First-principles data

crystal & symmetry & case & measured & method & result \\
\hline
Cd$_{5}$FeZr$_{6}$ & Immm & - & - & LDA & N(E) within ~0.4 eV of E$_{F}$ 0.809 states/eV per atom \\
C$_{9}$H$_{5}$N & P-1 & +1.5% (001) biaxial strain & - & r2SCAN+rVV10 & strain energy 0.240 meV per atom; mean biaxial stress (tension positive) 0.204 GPa \\
LaAg2Si2 & I4/mmm & - & - & PET-OMat-S (machine-learned potential) & ΔH$_{f}$ -0.48 eV/atom \\
Li$_{3}$PO$_{4}$ & Pnma & +1% (010) biaxial strain & - & r²SCAN & strain energy 0.726 meV per atom; mean biaxial stress (tension positive) 1.190 GPa \\
Co$_{4}$Fe$_{8}$SiGe$_{3}$ & P-43m & - & - & r2SCAN-L & N(E) within ~0.4 eV of E$_{F}$ 0.583 states/eV per atom; spin polarization near the Fermi level 2.14 %; max. atomic spin moment m$_{s}$ 2.723 μB \\
VC & P6$_{3}$/mmc & from an initial WZ structure & VC (Fm-3m): volume 9.14 Å³/atom (diffraction) & PET-MAD-S 1.6 (machine-learned potential) & average volume per atom 10.5 Å^3/atom \\
pyrochlore Sc$_{2}$Si$_{2}$O$_{7}$ & Fd-3m & - & - & rSCAN & ΔH$_{f}$ -3.43 eV/atom \\
C$_{16}$H$_{4}$F$_{6}$P$_{2}$Te$_{2}$ & P-1 & - & - & r2SCAN+rVV10 & average volume per atom 13.2 Å^3/atom \\
Kr & Fm-3m & at 8 GPa & Kr (solid, Fm-3m) at ambient pressure: electron mass 0.5 m_e (from Wannier series of methyl iodide impurity, impurity absorption spectra) & r2SCAN+D3(BJ) & electron effective mass m* 0.34 m_e \\
In3B2As5 & Imm2 & -1.5% biaxial strain in the (100) plane & - & r²SCAN & average volume per atom 21.2 Å^3/atom \\
PdPtCoSi$_{3}$ & P4mm & at 20 GPa & - & rSCAN & N(E) within ~0.2 eV of E$_{F}$ 0.414 states/eV per atom \\
Zn$_{3}$Be$_{2}$S$_{3}$Te$_{2}$ & R3m & - & - & HSE & length of lattice vector a 3.889 Å; cell parameter along the c axis 48.24 Å; ρ$_{calc}$ 4.459 g/cm3; mean NN distance 2.307 Å; minimum distance from Be to its nearest neighbors 2.074 Å; first-shell Be bond distance (max.) 2.417 Å \\
Sc$_{4}$YN$_{5}$ & R-3m & - & - & r²SCAN & length of lattice vector a 3.246 Å; cell parameter along the c axis 39.76 Å; ρ$_{calc}$ 4.652 g/cm3; mean NN distance 2.286 Å; minimum distance from Sc to its nearest neighbors 2.275 Å; first-shell Sc bond distance (max.) 2.278 Å \\
AlGa$_{2}$AsN$_{2}$ & C222$_{1}$ & - & - & rev-vdW-DF2 & ΔH$_{f}$ -0.46 eV/atom \\
C$_{18}$H$_{10}$Cl$_{2}$N$_{2}$O$_{4}$ & P2$_{1}$/c & at 4.5 GPa & - & r2SCAN+D3(BJ) & wavenumber of the lowest-lying optical phonon at the Brillouin zone centre (negative if imaginary) 55.83 cm-1 \\
SnTi$_{2}$S$_{4}$Te$_{2}$ & Cm & - & - & r²SCAN & N(E) within ~0.2 eV of E$_{F}$ 0.245 states/eV per atom \\